First-principles data

When CaAl2 (Fd-3m) is measured, a = 8.02 Å (C15 Laves). C15 CaAl2 was studied in AM05, where its lattice constant a equals 7.933 Å.
Experiment gives Co3Sn2S2 (R-3m) a net moment of 0.129 μB/atom (roughly, at 2 K, by SQUID magnetometry, on a single crystal). Within HSE06, shandite Co3Sn2S2 is found to have a net magnetization of 0.4 Bohr magnetons per atom.